First-principles data

With r2SCAN+rVV10, we obtain for the (010) BaSrBiInS5 surface (Cmc2_1, orthorhombic) an ionisation energy of 5.9 eV.
Calculations on YCuMg2S4 (Cmcm, orthorhombic) with r²SCAN yield an atomic volume of 18 Å³ per atom.
Calculations on NaNbO3 (P2/c, monoclinic) with HSE06 yield a calculated band gap Eg of 5.3 eV. Measurements on NaNbO3 (Pbcm) find an optical gap of 3.5 eV (at an unstated temperature, by electron energy-loss spectroscopy, on a polycrystal).
With r²SCAN, we obtain for the (111) surface of HfSi (Cmcm) (remark: on (111), with the saddle 0.02 eV below the gas) a r2SCAN NH3(g) dissociative chemisorption barrier of 0.00 eV.
Calculations on the (01-13) Na2ZrSe2 surface (P-3m1, trigonal) with r2SCAN+rVV10 (remark: perhaps lowered by a distortion) yield an E_surf of 0.4 J/m^2.
With r2SCAN+rVV10, we obtain for Na6Li6MgO7 (R-3) an E_form of -1.6 eV/atom.
Calculations on the (110) alpha′-P4Se3 surface with r2SCAN+rVV10 yield an E_surf of 0.2 J/m^2.
Calculations on the (010) orthorhombic PtSi surface (Pnma, orthorhombic) (slab: large) with the study of adsorption in BEEF-vdW (on RPBE's structures) yield a BEEF-vdW ensemble standard deviation of the CO adsorption energy of 0.14 eV.
With r²SCAN, we obtain for MgIn14RuO24 (C2, monoclinic) a shear modulus μ of 63 GPa and a modulus of elasticity of 169 GPa.
Calculations on Zr2Ru9AlC3 (Pmmm, orthorhombic) with r²SCAN yield a bulk modulus K of 274 GPa.
Calculations on Ta2MoHg (P4/nmm, tetragonal) with PBEsol yield a bulk modulus K of 160 GPa.
Calculations on Hf2ZrTi2Os5Ir5Al5 (I-4m2, tetragonal) with r²SCAN yield an atomic volume of 15 Å³ per atom.
Calculations on YFeGe2 (P2_1/m, monoclinic) with r²SCAN yield a bulk modulus K of 93 GPa.
Calculations on LiCrSiO4 (Imma) with r2SCAN+U yield a ρ of 3.91 g cm⁻³.
With r2SCAN+rVV10, we obtain for Cs3Gd2I9 (P6_3/mmc, hexagonal) an E_form of -1.7 eV/atom.
Calculations on Ba2Sc2O5 (Cmmm, orthorhombic) with r²SCAN yield an atomic volume of 16 Å³ per atom.
With HSE06, we obtain for Cs4(SO4)Te (Pmc2_1, orthorhombic) an E_form of -1.7 eV/atom.
With r²SCAN, we obtain for the (310) MnIr2 surface (Cmcm, orthorhombic) a work function Φ of 4.9 eV.
With r2SCAN+rVV10, we obtain for SrCaTeSe (Pmmn, orthorhombic) an atomic volume of 31 Å³ per atom.
Calculations on P on S's site in KYMgCdSe2S2 (R3m) with the study of a defect (r2SCAN, against HSE06's band edges, with one trapped carrier's self-interaction removed) yield a defect formation enthalpy at mid-gap EF under the growth conditions most favourable to the defect of 1.23 eV.
With r2SCAN+rVV10, we obtain for Rb7Ce4GdS12 (P2/m, monoclinic) a shear modulus μ of 22 GPa and a modulus of elasticity of 56 GPa.
Calculations on PbLa2O4 (R-3m, rhombohedral) with r²SCAN yield a total magnetic moment per atom of 0.0 Bohr magnetons per atom.
With r²SCAN, we obtain for FeNi3 (P6_3/mmc, hexagonal) a shear modulus μ of 98 GPa and a modulus of elasticity of 255 GPa.
With r²SCAN, we obtain for the (0001) surface of Ta2In2C (P63/mmc) an E_surf of 1.1 J/m^2.